barium niobium tin oxide Ba<sub>3</sub>Nb<sub>2</sub>SnO<sub>9</sub> (P4/mmm, tetragonal) / GGA-PBE / near-Fermi-level density of states (DOS, window half-width ≈ 0.4 eV): 0.193 states/eV per atom
Zr<sub>2</sub>TiGeO<sub>8</sub> (Cm, monoclinic), +3% biaxial strain in the (100) plane, other dimensions held / r²SCAN (remark: doubtful) / harmonic mean of the directional hole effective masses: 7.523 m₀
scandium niobium telluride ScNbTe<sub>2</sub> (P-3m1, trigonal) / r²SCAN / near-Fermi-level density of states (DOS, window half-width ≈ 0.2 eV): 0.442 states/eV per atom / mean Fermi velocity ⟨v<sub>F</sub>⟩: 2.773 10⁵ m/s
Sc-Zn-Sn compound Sc<sub>2</sub>ZnSn (P4/mmm, tetragonal) / SevenNet-l3i5 (machine-learned potential) (remark: doubtful: it relaxed to a cell whose proportions differ from the given one's by over 8%) / frequency of the lowest Γ-point optical mode (negative values denote imaginary frequencies): 73.45 cm^-1
Fe<sub>3</sub>Ir<sub>6</sub>GeSi<sub>2</sub> (P-3m1, trigonal), on the lattice of Fe3Co6GeSi2 / GGA-PBE / near-Fermi-level density of states (DOS, window half-width ≈ 0.4 eV): 0.834 states/eV per atom / spin polarization near the Fermi level: -43.68 % / highest spin moment of any atom: 2.489 Bohr magnetons
tin silicide SnSi<sub>2</sub> (I4/mmm, tetragonal) / PBEsol+SOC (remark: doubtful: it includes the strain energy of another functional's geometry) / total-energy difference E − E_C2/m: 190.5 meV atom⁻¹
zinc-blende gallium antimonide (F-43m, cubic) / r2SCAN+D3(BJ) / V/N: 28.4 Å³ per atom
LiSbO<sub>3</sub> (lithium antimonate) (R-3, rhombohedral), -1.5% biaxial strain in the (11-20) plane / SCAN / theoretical E<sub>g</sub>^dir: 3.931 eV
Co-Ga compound CoGa (R-3m, rhombohedral) / PET-OMat-S (machine-learned potential) / formation energy: -0.09 eV per atom [experiment: CoGa (B2, Pm-3m): formation enthalpy = -71 kJ/mol]
HfV5CN5 (P3m1), -1.2% biaxial strain in the (0001) plane / r²SCAN / V/N: 9.2 Å³ per atom
ilmenite cobalt titanate, +3% biaxial strain in the (10-10) plane, other dimensions held / MACE-MPA-0 (machine-learned potential) / strain-induced change in total energy: 23.00 meV atom⁻¹ / average in-plane normal stress (+ tensile, − compressive): 10.81 GPa
CSi7 (Amm2), +2.4% biaxial strain in the (100) plane / r²SCAN / a-axis length: 3.606 Å / b-axis lattice constant: 7.533 Å / c lattice constant: 10.64 Å / crystal density: 2.397 g/cm^3 / mean NN distance: 2.172 Å / minimum first-shell coordination distance d<sub>min</sub> of C: 2.039 Å
GeSi<sub>2</sub> (I4/mmm, tetragonal) / GGA-PBEsol / theoretical electronic band gap: 0.00 eV
ordered SnS<sub>0.5</sub>Te<sub>0.5</sub> (Pm, monoclinic) / GGA-PBE / first-shell ⟨d⟩ at the Sn site: 2.691 Å
La3YN (Pm-3m) / GGA-PBEsol / bulk modulus: 56 GPa
TiAs<sub>2</sub>S<sub>6</sub> (Fdd2, orthorhombic), on the lattice of TiP2S6 / GGA-PBE / mean NN distance: 2.200 Å / average As-site bond length (4 nearest neighbors): 2.244 Å
Li3BiTe3 (R3c) / PBE0 / theoretical E<sub>g</sub>^dir: 3.204 eV
Ge3Si5 (P3m1) / LDA (remark: doubtful: it includes the strain energy of another functional's geometry) / formation energy: 0.02 eV per atom
titanium vanadium niobium oxide TiV<sub>2</sub>NbO<sub>8</sub> (Cmm2, orthorhombic), +4.5% shear strain between [001] and [100] / SevenNet-0 (machine-learned potential) / strain-induced change in total energy: 1.981 meV atom⁻¹ / shearing stress: 2.160 GPa
tungsten molybdenum oxide W<sub>2</sub>MoO<sub>9</sub> (Cmmm, orthorhombic), +1.5% biaxial strain in the (100) plane / GGA-PBEsol / d<sub>max</sub> from O to its first coordination shell: 1.924 Å / relative change in the (100) interplanar spacing: -0.441 %
ordered Cd<sub>0.75</sub>Zn<sub>0.25</sub>O (C2/m, monoclinic) / GGA-PBE / V/N: 12.7 Å³ per atom
TiSn<sub>3</sub>S<sub>7</sub>Se, isolated sheet / GGA-PBE / a-axis length: 7.352 Å / b-axis lattice constant: 12.75 Å / mean NN distance: 2.512 Å / thickness excluding van der Waals radii: 3.054 Å
rubidium scandium ruthenium oxide RbScRu<sub>2</sub>O<sub>6</sub> (I-42m, tetragonal) / SevenNet-l3i5 (machine-learned potential) / V/N: 12.0 Å³ per atom
SiO<sub>2</sub> (silica) (Cc, monoclinic), -3.6% uniaxial strain along [010] / rev-vdW-DF2 (remark: doubtful) / harmonic mean of the directional hole effective masses: 2.743 m₀
ZnSnO3 (R-3), on the lattice of ZnGeO3 / rigid-ion Morse (force field) / elastic constant C<sub>44</sub>: 120.9 GPa
ordered BiGa<sub>0.5</sub>In<sub>0.5</sub>Se<sub>3</sub> (P-6m2, hexagonal) / GGA-PBEsol / theoretical electronic band gap: 0.00 eV
Ti-Ta-Co compound Ti<sub>3</sub>TaCo<sub>8</sub> (R3m, rhombohedral) / PET-OMat-S (machine-learned potential) / V/N: 12.3 Å³ per atom
niobium zirconium titanium oxide NbZr<sub>2</sub>TiO<sub>8</sub> (P-4m2, tetragonal) / PW91 (remark: doubtful) / near-Fermi-level density of states (DOS, window half-width ≈ 0.4 eV): 0.306 states/eV per atom / spin polarization near the Fermi level: 37.01 %
In<sub>2</sub>NP (P-4m2, tetragonal) / WC / theoretical electronic band gap: 0.00 eV
stannite CFTS / GGA-PBE / a-axis length: 5.474 Å / c lattice constant: 10.73 Å / crystal density: 4.441 g/cm^3 / mean NN distance: 2.326 Å [experiment: a = 5.47, c = 10.75 Å (tI16 sphalerite superstructure), density = 4.4 g/cm³ (stannite)]
β-zirconium monosilicide (Cmcm, orthorhombic), -2.25% biaxial strain in the (010) plane / GGA-PBE / theoretical electronic band gap: 0.00 eV [experiment: unstrained ZrSi (phase not stated): band gap = 0 eV (metallic, no gap)]
cubic sodium tungstate, +0.8% biaxial strain in the (001) plane / GGA-PBEsol / V/N: 13.7 Å³ per atom [experiment: unstrained Na2WO4 (Fd-3m): volume = 13.59 Å³/atom (298 K, diffraction)]